When C15 ZrZn2 (Fd-3m) is calculated with PET-OMat-S (machine-learned potential), the minimum optical phonon frequency ω_min at the Γ point (imaginary modes negative) is 101.3 1/cm.
When B1 potassium iodide is calculated with DFT-PBEsol, the bulk modulus B is 12 GPa. When it is measured, the bulk modulus is 11.6 GPa (275 K, isothermal).
We ran DFT-PBEsol on Ta2O5 (tantalum pentoxide) (Pbam) (remark: doubtful: it includes the strain energy of another functional's geometry) and found that its energy difference ΔE with respect to the I4/mmm phase is -55.67 meV atom⁻¹.
We ran DFT-PBEsol on quartz (silica) (P3221) and found that its V/N is 13 Å3/atom. When it is measured, the volume is 12.56 Å³/atom (diffraction).
We ran DFT-PBEsol on Al3PAs2 (Imm2) (uniaxial strain ∥ [010]: +1%) and found that its directional harmonic mean hole mass ⟨1/m_h*⟩⁻¹ is 0.269 m0, its energy difference ΔE with respect to the unstrained lattice is 0.746 meV atom⁻¹ and its tension-positive uniaxial stress is 1.083 GPa.
We ran DFT-PBE on a sheet of SnGeSe4 and found that its E_vac − E_CBM is 5.6 eV.
We ran WC on L12 FeNi3 (Pm-3m) and found that its near-Fermi-level density of states (DOS, window half-width ≈ 0.2 eV) is 0.692 states/eV per atom, its average v_F is 3.415 10⁵ m/s, its spin polarization near the Fermi level is -58.92 % and its highest spin magnetic moment among all atomic sites is 2.901 μB. When FeNi3 (Pm-3m) is measured, the ordered moment is 2.75 μB (for Fe, neutron diffraction).
When ordered WSe1.25Te0.75 (P3m1) (uniaxial strain ∥ [1-100]: -2.25%) is calculated with PBE+D3(BJ) (remark: doubtful: the gap is so narrow that the bands may be inverted), the electron band mass is 0.54 m0.
When LaLuO3 (lanthanum lutetium oxide) (P3m1) ((0001)-plane biaxial strain: +1.5%, cell clamped out of plane) is calculated with MACE-MPA-0 (machine-learned potential), the energy difference ΔE with respect to the unstrained lattice is 6.305 meV atom⁻¹ and the half-trace of the in-plane stress tensor (compression negative) is 4.431 GPa.
When lead niobium titanium oxide (Pb2NbTiO6) (P4/mmm) (biaxially strained by +3.6% in the (110) plane) is calculated with DFT (LDA), the V/N is 13 Å3/atom.
When cesium lead tin bromide (Cs2PbSnBr6) (Fm-3m) (uniaxial strain ∥ [001]: +0.8%) is calculated with DFT (LDA), the V/N is 38 Å3/atom.
When Li2CaSiO4 (lithium calcium silicate) (I-42m) (at a pressure of 7.5 GPa) is calculated with DFT-PBEsol, the theoretical lowest direct band-gap energy E_dir is 6.303 eV.
When bcc indium is calculated with DFT-PBE, the near-Fermi-level density of states (DOS, window half-width ≈ 0.2 eV) is 0.489 states/eV per atom, the C11 is 34.24 GPa, the C12 is 34.18 GPa, the C44 is 9.02 GPa, the G_Hill is 2.96 GPa and the Hill-averaged Young's modulus is 8.60 GPa. As measured, In (I4/mmm) has a Young's modulus of 10.8 GPa (in tension). As measured, In (face-centred tetragonal, I4/mmm) has a shear modulus of 3.73 GPa.
When Hf3Nb3CN5 (P3m1) is calculated with PET-OMat-S (machine-learned potential), the V/N is 11 Å3/atom.
We ran PET-OMat-S (machine-learned potential) on HgCd2S2Se (P3m1) (biaxially strained by -2.4% in the (0001) plane) and found that its V/N is 27 Å3/atom.
When Hf2Ti2CN3 (Pmm2) (sheared by +3.6% between the [010] and [001] axes) is calculated with DFT-PBE, the near-Fermi-level density of states (DOS, window half-width ≈ 0.2 eV) is 0.366 states/eV per atom, the energy difference ΔE with respect to the unstrained lattice is 6.401 meV atom⁻¹ and the shear component of the stress tensor is 5.265 GPa.
When TiGeO4 (Cmmm) is calculated with GW (G0W0@PBE), the theoretical band gap E_g is 2.9 eV.
We ran DFT-PBE on a 2D form of ordered As2S1.5Se1.5 (in-plane ε_xx = ε_yy = -1%) (remark: doubtful) and found that its IP is 5.2 eV.
When Sc4YInN6 (C2/m) is calculated with DFT-PBEsol, the directional harmonic mean hole mass ⟨1/m_h*⟩⁻¹ is 0.464 m0.
We ran DFT-r2SCAN on simple cubic tin (initial symmetry R-3m) (remark: doubtful) and found that its energy difference ΔE with respect to the Pm-3m phase is -15.32 meV atom⁻¹.
We ran mBJ on cesium lead tin iodide (Cs2PbSnI6) (P4/m) (biaxially strained by -3.6% in the (001) plane) and found that its theoretical band gap E_g is 0.9 eV. In the lab, Cs2PbSnI6 (alloy, Pnma) shows a band gap of 1.35 eV (film, optical absorption onset).
When GeSi3C3Sn (Pm) is calculated with DFT-r2SCAN, the unit-cell edge length a is 5.920 Å, the unit-cell parameter b is 3.369 Å, the lattice parameter c is 11.24 Å, the calculated density is 4.614 g/cm³, the average nearest-neighbor distance is 1.982 Å and the lattice parameter β (conventional cell) is 90.02 deg.
When hafnium tin oxide (HfSnO4) (P21212) is calculated with MACE-MPA-0 (machine-learned potential), the V/N is 12 Å3/atom.
We ran DFT-PBE on ordered CuIn0.5Al0.5O2 (P-3m1) and found that its electron band mass is 0.53 m0.